Calculated properties

According to r2SCAN, MoV4O13 in Pm, No. 6 (ISPIN = 1) has a cell volume per atom of 13.1 Å³/atom.

According to r2SCAN+rVV10, SnCaSr in Pnma, No. 62 has a cell volume per atom of 34.5 Å³/atom. As measured, SnCaSr (Pnma) has a volume of 35.12 Å³/atom (diffraction).